First-principles data

[HSE06+D3(BJ)] 3R-tungsten disulfide (R3m), biaxial ε∥ = +2.4%, (0001) plane: calculated min. direct gap = 1.995 eV [experiment: unstrained WS2 (3R, R3m): smallest direct gap = 2.06 eV (77 K, A exciton transition energy, exciton binding not added)]
[HISS] Cd2Sn2As2BiSb (C2): average volume per atom = 31.5 Å³/atom
[PET-OMat-S+D3(BJ) (machine-learned potential)] tellurium dioxide (C2/c): average volume per atom = 15.7 Å³/atom [experiment: TeO2 (P41212): volume = 14.70 Å³/atom (diffraction)]
[DFT-HSE06] ordered In0.5Al0.5P (P-4m2), at p = 0.5 GPa: calculated min. direct gap = 2.123 eV [experiment: In0.5Al0.5P (alloy, F-43m): smallest direct gap = 2.69 eV (film, 5 K)]
[DFT-PBEsol] ordered Mg0.25Cd0.25Hg0.5Te (Pm): calculated min. direct gap = 0.295 eV
[DFT-PBEsol] Mg2LaZnHg (Cmcm): average volume per atom = 23.5 Å³/atom
[SevenNet-0 (machine-learned potential)] Rb3ScBr6 (R-3): formation energy per atom = -1.90 eV per atom
[DFT-r2SCAN] Ag4SnSb (P4/mmm), +1.5% biaxial strain in the (110) plane: minimum optical phonon frequency ω_min at the Γ point (imaginary modes negative) = 34.95 cm^-1
[DFT-r2SCAN] Mn4Pt3Ni (P4/mmm), lattice fixed to that of Mn4Co3Ni: magnetic moment = 2.22 μB per atom
[BLYP] Ni5GeGa (P4/mmm): average volume per atom = 13.2 Å³/atom
[PBEsol+D3(BJ)] BaBi2O4 (C2/m), biaxial ε∥ = +2.4%, (100) plane: calculated min. direct gap = 2.566 eV
[DFT-HSE06] Cd3Zn2S5 (I-4m2): calculated min. direct gap = 2.451 eV
[DFT-PBEsol] Ti3Mo2Al (P4/mmm): C33 = 222.9 GPa, C44 = 22.17 GPa, Drude plasma energy ħω_p averaged over directions = 5.215 eV, Drude ħω_p (ab-plane component) = 6.020 eV, free-carrier plasma energy in the c direction = 3.016 eV, bulk resistivity × MFP, directional mean = 7.734 10⁻¹⁶ Ω m²
[r2SCAN+D3(BJ)] Ga4TeSe2S (Pm): formation energy per atom = -0.63 eV per atom
[rev-vdW-DF2] Li2CdSnBr6 (R3), (10-10) in-plane biaxial strain of +1.5%, no out-of-plane cell relaxation: strain energy per atom = 2.042 meV atom⁻¹, mean in-plane stress σ∥ (positive = tensile) = 0.762 GPa
[DFT-HSE06] Ta5Cr (C2/m), [001] axis strained uniaxially by +1%: average volume per atom = 17.1 Å³/atom
[DFT (LDA)] Ca2TeCl2 (P-3m1): Debye temperature derived from elastic moduli = 273.7 K
[CHGNet 0.3.0 (machine-learned potential)] CuMnAs (P4/nmm), -2% biaxial strain in the (001) plane (remark: not the ground state): minimum optical phonon frequency ω_min at the Γ point (imaginary modes negative) = 53.96 cm^-1
[LAK] Al6P5As (C222), +2.4% uniaxial deformation along [010], cell otherwise fixed: calculated VBM–CBM gap = 2.23 eV
[PET-MAD-S 1.6 (machine-learned potential)] RbLi2SbBr6 (R-3), +0.8% biaxial strain in the (0001) plane: minimum optical phonon frequency ω_min at the Γ point (imaginary modes negative) = 37.68 cm^-1
[SCAN+rVV10] Cu2CdGeS2Se2 (Fmm2), biaxial ε∥ = -1.2%, (001) plane: strain energy per atom = 2.105 meV atom⁻¹, mean in-plane stress σ∥ (positive = tensile) = -1.007 GPa
[PBEsol+DMFT] TiAgAl6 (P4/mmm): calculated VBM–CBM gap = 0.00 eV
[DFT-PBEsol] Ti2V2Au (I4/mmm): minimum optical phonon frequency ω_min at the Γ point (imaginary modes negative) = 109.0 cm^-1, phonon-limited basal-plane resistivity at room temperature = 40.00 uOhm cm, ρph(300 K) along c = 67.40 uOhm cm, λ = 0.705, mean free path le of conduction electrons at room temperature = 2.589 nm
[MS-B86bl] CaAg4P2 (Cmmm) (remark: doubtful: it includes the strain energy of another functional's geometry): formation energy per atom = -0.29 eV per atom